Simulation summary

rhombohedral Ba₂BiSbO₆; HSE; computed widest band gap in the vicinity of the Fermi level: 2.917 eV; computed energy gap between occupied and unoccupied states: 2.917 eV
VP2O7 (space group P1); LDA (remark: doubtful); computed widest band gap in the vicinity of the Fermi level: 2.579 eV
GaAl₅P₃Sb₃ (space group Pm), Cd on the Al site (site 4 of 5), 1 out of 20; GGA-PBEsol; computed widest band gap in the vicinity of the Fermi level: 0.402 eV; computed energy gap between occupied and unoccupied states: 0.000 eV
delafossite AgAlO₂ (space group R3̄m), B on the Al site, 1 out of 7; r²SCAN; computed widest band gap in the vicinity of the Fermi level: 1.550 eV; computed energy gap between occupied and unoccupied states: 1.550 eV [observed: undoped AgAlO2 (R-3m): optical gap 3.6 eV (powder, diffuse reflectance)]
Al₃B₃P₄As₂ (space group Cm), neutral Al vacancy (site 1 of 3), supercell size: 48 atoms; HSE; computed widest band gap in the vicinity of the Fermi level: 0.448 eV; computed energy gap between occupied and unoccupied states: 0.000 eV
GaAl₃B₄CN₇ (space group P1), two solute atoms near each other; TM (remark: doubtful: the cells may differ in a second way, such as a distortion that only some of them made, so their differences needn't come from the stated change); computed widest band gap in the vicinity of the Fermi level: 2.692 eV; computed energy gap between occupied and unoccupied states: 2.692 eV
ScAgH₄Cr₂O₁₀ (space group P1̄); r²SCAN; computed widest band gap in the vicinity of the Fermi level: 1.692 eV; computed energy gap between occupied and unoccupied states: 1.692 eV
Sr3Ca3As4P2 (space group P-62m), Si substituting for P, 1 in 6; DSH (remark: doubtful); computed widest band gap in the vicinity of the Fermi level: 0.369 eV; computed energy gap between occupied and unoccupied states: 0.369 eV; net magnetic moment of the simulation cell (spin only): 1 Bohr magnetons